CaLaPd$_4$Ge$_4$ (calcium lanthanum palladium germanide) in No. 12 (under uniaxial strain of +1.5% in the [010] direction) was studied in PET-OMat-S (machine-learned potential), where its volume equals 19.7 Å³/atom.
Y$_2$CdSe$_4$ (yttrium cadmium selenide) in No. 156 (at a pressure of 1.5 GPa) was studied in DFT-PBEsol, where its volume equals 31.7 Å³/atom.
Experiment gives unstrained HgCu2I4 (I-42m) a volume of 32.45 Å³/atom (diffraction). Within GFN1-xTB (tight binding), β-HgCu$_2$I$_4$ (under uniaxial strain of -2.4% in the [110] direction) is found to have a volume of 33.0 Å³/atom.
Zn$_3$InAlO$_6$ (zinc indium aluminum oxide) in No. 160 (under uniaxial strain of -3.6% in the [1$\bar{1}$00] direction) was studied in DFT-PBEsol, where its volume equals 11.4 Å³/atom.
LaAl2C in P6222 was studied in DFT-PBE, where its volume equals 17.7 Å³/atom.
Within DFT-PBEsol, Sr$_2$ZrTiO$_6$ (strontium zirconium titanium oxide) in No. 123 (at a pressure of 6 GPa) is found to have a volume of 12.6 Å³/atom.
Within DFT-PBEsol, La2MnHfO6 in P4/mmm (at 3 GPa) is found to have a volume of 12.4 Å³/atom.
Within MACE-MPA-0+D3(BJ) (machine-learned potential), orthorhombic ZnSiN$_2$ in No. 33 is found to have a volume of 10.4 Å³/atom.